Computed values

compound & space group & system & theory & remark & result & experiment \\
\hline
CH$_{3}$CH* → CH$_{3}$C* + H* on Al/Sc-terminated Al$_{3}$Sc(111) & - & - & harmonic transition-state theory on rev-vdW-DF2 & this method missed its lab check on barriers & log10 of the forward rate constant in s⁻¹ (200 °C) 1.4; log10 of the forward rate constant in s⁻¹ (300 °C) 3.6; log10 of the forward rate constant in s⁻¹ (400 °C) 5.1; log10 of the backward rate constant in s⁻¹ (300 °C, per site at unit coverages) 7.2 & - \\
Mo & Im-3m & Ag migration by the vacancy mechanism, path: the lowest for long-range travel, on Mo's site, paired with a vacancy of Mo & r²SCAN & the same calculation in PBEsol missed its lab check & lowest principal value of the saddle's elastic dipole less the ground state's orientation average (positive if it expands the crystal) -3.1 eV; middle principal value of the saddle's elastic dipole less the ground state's orientation average (positive if it expands the crystal) 0.9 eV; highest principal value of the saddle's elastic dipole less the ground state's orientation average (positive if it expands the crystal) 4.2 eV & - \\
gas-phase reaction WF6(OH2) → WF6 + H2O & - & - & ωB97M(2)//PBE0-D3(BJ) & this method missed its lab check; a ligand is only loosely held & bond dissociation enthalpy at 298 K 3.3 kJ/mol & - \\
H_i in a-In-Ga-O (In:Ga = 3:1) & - & 180-atom sample no. 8 & r2SCAN + transition-state theory & a learned potential made the glass; the activation energy is too high, to judge by measurements & log10 of the defect's diffusivity in cm²/s (charge +1, at 100 °C) -21.3; log10 of the defect's diffusivity in cm²/s (charge +1, at 200 °C) -17.2; log10 of the defect's diffusivity in cm²/s (charge +1, at 300 °C) -14.5; log10 of the defect's diffusivity in cm²/s (charge +1, at 400 °C) -12.6 & - \\
initially bare cubic TaN(100), after replacing 7.8 N per nm² by 3 F each & - & 0.77 nm² cell & RPBE//r2SCAN+rVV10 & a rebuilt layer, which a real surface needn't reach; r2SCAN+rVV10's magnetism here may be an artefact; the slab may be too thin; the starting surface has a lower form & work function 5.14 eV; change in work function from the unmodified surface 2.20 eV & - \\
HfO2/SiO2 on Si0.5Ge0.5(001) strained to Si & - & mean line of the regular Si atoms inside the amorphous SiO2 on the channel's upper face in a stack & HSE06 ΔSCF & one small model of the interface; the alloy is an ordered stand-in; includes this model's interface dipole & core-level Si 2p binding energy (from the valence band maximum of Si0.5Ge0.5, calibrated to one measured line) 103.39 eV & - \\
about 10 Å of melt-quenched W$_{2}$C sandwiched between fcc Rh(111) contacts & - & the lowest in energy of 3 small samples, listed from the bottom up, close-packed rows parallel, the two leads aligned & PBEsol & the same calculation in r2SCAN missed its lab check; a learned potential made the glass & rigid work of separation (at the weakest rigid cut) 4.11 J/m²; relaxed work of separation (at the weakest rigid cut) 3.57 J/m²; rigid work of separation (between the lower Rh and the W2C) 5.77 J/m²; rigid work of separation (between the W2C and the upper Rh) 5.62 J/m² & - \\
Mo5Si3 & I4/mcm & Mo vacancy, the 16k Mo site & LAK + defect scattering theory & not checked against measurements & residual resistivity in the dilute limit (averaged over directions) 52.2 μΩ cm per at.% & - \\
N/Ti-terminated TiN(100) with adsorbed Ti(C$_{6}$H$_{6}$)$_{2}$ & - & - & rev-vdW-DF2 & this method missed its lab check on binding energies & harmonic free energy of adsorption at 10 Pa (200 °C) 0.35 eV; harmonic free energy of adsorption at 10 Pa (300 °C) 0.61 eV; harmonic free energy of adsorption at 10 Pa (400 °C) 0.87 eV & - \\
gas-phase protolytic ligand exchange between MoF$_{6}$ and (CH$_{3}$)$_{3}$CNH$_{2}$ forming Mo((CH$_{3}$)$_{3}$CNH)F$_{5}$ and HF & - & - & ωB97X-D3(BJ) & - & Mo-N distance (new bond in the first product) 1.90 Å; Mo-N Mayer bond order (new bond in the first product) 1.34; Hirshfeld charge on the Mo in the first product 1.04 e; H-F distance (new bond in the second product) 0.93 Å; H-F Mayer bond order (new bond in the second product) 0.97 & - \\
first intermediate in the aqueous cleavage of the Si-O bond of Si(OH)3-OSi(OH)F2 (a cluster model of SiO2) by HF with H3O⁺ & - & 3 further explicit waters, etchant at 1 mol/L, its parts already together, associative path; at this point: adduct & ωB97M-V/SMD//B3LYP-D4 & - & Si-O Wiberg bond order (bond to the leaving group) 0.64; intrinsic atomic orbital charge on the central Si 1.95 e; intrinsic atomic orbital charge on the leaving O -1.03 e; Si-F Wiberg bond order (new bond) 0.53 & - \\
BN & F$\bar{4}$3m & (111) ISF, with 2×10²⁰ free electrons per cm³ & r²SCAN & - & expansion normal to the fault 0.037 Å & - \\
ZnO & - & Bi substitutional on Zn (BiZn) & r2SCAN with HSE06 band edges + a hydrogenic model with r2SCAN's band mass & spin-orbit coupling matters here, and is left out; the host's gap may be too narrow & transition level above valence band (+1/0) 2.51 eV; transition level below conduction band (+1/0) 0.03 eV & - \\
gas-phase dissociation nPrSH⁻ (in loosely held pieces) → nPr + SH⁻ & - & parent molecule: 1-propanethiol & ωB97M-V//ωB97X-D3(BJ) & not checked against measurements; the ion is at best metastable & dissociation energy at 0 K 0.22 eV & - \\
Gd,Nb-codoped polar orthorhombic ZrO$_{2}$ (Pca2₁) with 12.5% Gd and 12.5% Nb on the cation sites & - & stress-free, one quasi-random Zr24Gd4Nb4O64 cell & r2SCAN+rVV10 & - & density 6.351 g/cm³; effective polar phonon frequency 281 cm-1 & - \\
β-Si$_{3}$N$_{4}$(0001) terminated with 6.0 NH$_{2}$ and 6.0 NH groups per nm² & - & reaction N-MoCl4* + N2H4 → N-MoCl3(NHNH2)* + HCl (co-reactant's ligand exchange; following N-H* + MoCl5 → N-MoCl4* + HCl; the grafted Mo is bonded to one N of the surface; one surface proton has also moved), 1.50 nm² cell & transition-state theory on HSE06-D3(BJ)//r2SCAN+rVV10 & r2SCAN+rVV10 missed its lab check on barriers; a lower path may exist; the products lie above the transition state; the saddle may be that of another motion & log10 of the rate of crossing the barrier in s⁻¹ (from the gas at 1 Torr, per free site, 100 °C) -1.1; log10 of the rate of crossing the barrier in s⁻¹ (from the gas at 1 Torr, per free site, 200 °C) -0.5; log10 of the rate of crossing the barrier in s⁻¹ (from the gas at 1 Torr, per free site, 300 °C) 0.0; log10 of the rate of crossing the barrier in s⁻¹ (from the gas at 1 Torr, per free site, 400 °C) 0.3; log10 of the rate constant of crossing the barrier in s⁻¹ (from the adsorbed state, 100 °C) -0.9; log10 of the rate constant of crossing the barrier in s⁻¹ (from the adsorbed state, 200 °C) 2.1 & - \\
(101)-oriented α-cristobalite SiO$_{2}$ with 4.9 single surface silanol groups per square nanometer & - & etch step (*O)2(*S)SiF + HCl(g) → (*O)2SiClF + *SH (HCl breaking the Si-S back bond; S in place of one of the site's O neighbours), 1.63 nm² cell & transition-state theory on rev-vdW-DF2//r2SCAN+rVV10 & r2SCAN+rVV10 missed its lab check on barriers & log10 of the rate of crossing the barrier in s⁻¹ (from the gas at 1 Torr, per free site, 25 °C) -13.3; log10 of the rate of crossing the barrier in s⁻¹ (from the gas at 1 Torr, per free site, 250 °C) -6.5; log10 of the rate of crossing the barrier in s⁻¹ (from the gas at 1 Torr, per free site, 600 °C) -2.7; log10 of the rate constant of crossing the barrier in s⁻¹ (from the adsorbed state, 25 °C) -8.4; log10 of the rate constant of crossing the barrier in s⁻¹ (from the adsorbed state, 250 °C) 0.2; log10 of the rate constant of crossing the barrier in s⁻¹ (from the adsorbed state, 600 °C) 4.8 & - \\
LuZn$_{2}$ & Imma & r2SCAN structure, axes a < b < c & HSE06 + Boltzmann transport with a constant mean free path & not checked against measurements & transverse orbital magnetoresistance Δρ/ρ (averaged over three axes, with field times mean free path at 100 T nm) 1.0 %; transverse orbital magnetoresistance Δρ/ρ (averaged over three axes, with field times mean free path at 1000 T nm) 27 %; longitudinal orbital magnetoresistance Δρ/ρ (averaged over three axes, with field times mean free path at 100 T nm) 0.41 %; longitudinal orbital magnetoresistance Δρ/ρ (averaged over three axes, with field times mean free path at 1000 T nm) 9.7 % & - \\
reaction Ni(tmeda)Cl2* → Ni(tmeda)Cl* + Cl* on Al/Ni-terminated NiAl(110) & - & tmeda: tetramethylethylenediamine & rev-vdW-DF2 & this method puts whole depositions too far uphill & reaction energy (each species adsorbed separately) -0.97 eV & - \\
Si-doped Pbcn HfO$_{2}$ (6.25 cat.% Si) & - & clamped to the polar phase's (111) plane at +1% biaxial strain, in its own lowest orientation, one quasi-random Hf30Si2O64 cell & HSE06 on r2SCAN+rVV10 geometries & not checked against measurements & theoretical band gap (counting any defect levels) 6.45 eV & - \\
amorphous InGaZnO4 (cooled at 3 K/ps) & - & In atom (bonded to 5 O; 3.74 Å from the defect) at interstitial H (charge -1; as H on metal; nearest metals In at 1.7 Å, Zn at 2.5 Å, Ga at 2.7 Å, Ga at 2.7 Å and Ga at 3.6 Å) & r²SCAN & not checked against measurements; a learned potential made the glass; usually not the lowest form at this charge; includes a lasting rearrangement of the glass; without the cell's charged background, about 0.2 eV higher per unit of positive charge; with the core hole its sign may differ & initial-state In 1s binding-energy shift (relative to its element's mean in the defect-free film) -0.02 eV; initial-state In 1s binding-energy shift (relative to the same atom without the defect) 0.00 eV & - \\
transfer of the cyclopentadienyl ring from adsorbed CpAl(CH$_{3}$CH(CH$_{2}$)CH$_{3}$)2 to the Al/Co-terminated CoAl(110) surface to leave adsorbed Al(CH$_{3}$CH(CH$_{2}$)CH$_{3}$)2 & - & - & rev-vdW-DF2 & the barrier may be too low, as DFT didn't follow the whole path & Al-C distance in the transition state (breaking bond) 3.33 Å; magnitude of the transition state's imaginary frequency (rigid slab) 20 cm-1; net Bader charge on the adsorbate in the transition state -0.42 e; zero-point correction to the forward barrier 0.02 eV & - \\
cerium-doped HfO$_{2}$, monoclinic P21/c polymorph, 9.38% cation-site doping & - & stress-free, one quasi-random Hf29Ce3O64 cell & HSE06 on r2SCAN+rVV10 geometries & not checked against measurements & theoretical band gap (counting any defect levels) 4.06 eV & - \\
amorphous Ga-Zn oxide (Ga:Zn = 1:5) & - & O atom (neighbours Ga at 1.84 Å (which has 3 O), Ga at 1.93 Å (5 O), Zn at 2.10 Å (4 O), Zn at 2.17 Å (4 O); 2.33 Å from the defect) at an O vacancy (charge +1; the missing O was bonded to 1 Ga and 3 Zn; nearest metals Ga at 1.7 Å, Zn at 1.9 Å, Zn at 2.5 Å, Zn at 2.7 Å and Ga at 3.2 Å) & LAK on r2SCAN geometries & a learned potential made the glass; this form is never the stable one in HSE06 & net s spin on the atom (in its PAW sphere) 0.007 electrons; net p spin on the atom (in its PAW sphere) 0.069 electrons & - \\
Si & Fd$\bar{3}$m & Te solute atom at an Si lattice site, coherent TB on (111),, charge 0 & r2SCAN (VASP) & - & relaxation volume (far from the fault) 10.8 Å³ & - \\
pseudomorphic Ta on bare TiC(100) & - & - & r2SCAN+rVV10 & this method missed its lab check on wetting & energy per atom to add monolayer 1 from the unstrained bulk metal (negative if it wets) 0.80 eV; energy per atom to add monolayer 2 from the unstrained bulk metal 0.30 eV; energy per atom to add monolayer 3 from the unstrained bulk metal 0.03 eV; change in surface energy from the first monolayer, against the bulk metal 1.38 J/m²; binding energy per atom of the first monolayer against free atoms (positive if bound) 7.50 eV & - \\
CHF$_{3}$ precursor or reactant on a fluorinated α-Al$_{2}$O$_{3}$(0001) surface with 15.3 bridging fluorine atoms per nm² & - & coverage 0.73 per nm², intact & rev-vdW-DF2//r2SCAN+rVV10 & not checked against measurements & adsorption energy (negative if bound) -0.16 eV & - \\
surface step AlH$_{2}$(N(CH$_{3}$)$_{3}$)* → AlH(N(CH$_{3}$)$_{3}$)* + H* on the Ir(111) surface & - & - & optB88-vdW//rev-vdW-DF2 & the same calculation in rev-vdW-DF2 missed its lab check & activation barrier from the adsorbed reactant 0.15 eV & - \\
S substituting for Al at the coincidence interface of Al-terminated θ-CuAl2(001) with Ti(0001) & - & one solute atom per 1.08 nm², matched at 3:15 surface cells, rotated by 15°, Ti strained by 0.1% and -3.6% & PBEsol & not checked against measurements; an idealized interface, with no sites tried inside the Ti; the partner has distorted; a lower, rearranged form isn't counted; the interface was relaxed in a higher electronic state; the solute relaxes over 1 Å off that site & segregation energy from a substitutional site in bulk CuAl2 (negative if bound) (most stable site) -1.92 eV & - \\
LaPd & Cmcm & (001) top surface, current in that plane and perpendicular to [100], single crystal with fully diffuse surfaces & r2SCAN + a Boltzmann size-effect model & not checked against measurements; its bulk resistivity comes from a calculation that missed its lab check & square-wire resistivity at 295 K (5 nm wide) 69.1 μΩ cm; square-wire resistivity at 295 K (10 nm wide) 48.5 μΩ cm; square-wire resistivity at 295 K (20 nm wide) 38.8 μΩ cm & - \\
bare Ru(0001) surface & - & reaction BuCCH → C6H9* + H* (by C-H scission; BuCCH = 1-hexyne), 1.01 nm² cell & optB88-vdW//r2SCAN+rVV10 & not checked against measurements & reaction energy (from the separated reactants to the adsorbed products) -3.21 eV & - \\
MnP-type RhSb & - & axes b < a < c & r²SCAN & - & lattice constant a 5.993 Å; lattice constant b 3.886 Å; lattice constant c 6.401 Å & a = 5.97, b = 3.87, c = 6.34 Å (on the paper's own axes) \\